Simulation summary

According to HSE06, zinc-blende ZnPo has a computed band gap of 0.42 eV.

According to HSE06, sodalite-type Sr4Al6WO16 (space group #217) has a computed least direct gap of 5.22 eV.

At the HSE06 level, beta-InSe (space group P63/mmc) shows a computed band gap of 1.20 eV. In experiments on it, the band gap is 1.34 eV (as the energy of the lowest free exciton, at 17 K, by optical absorption, on a single crystal).

At the PBEsol level, PrPdSb (space group #194) shows a volume of 23.9 Å³/atom.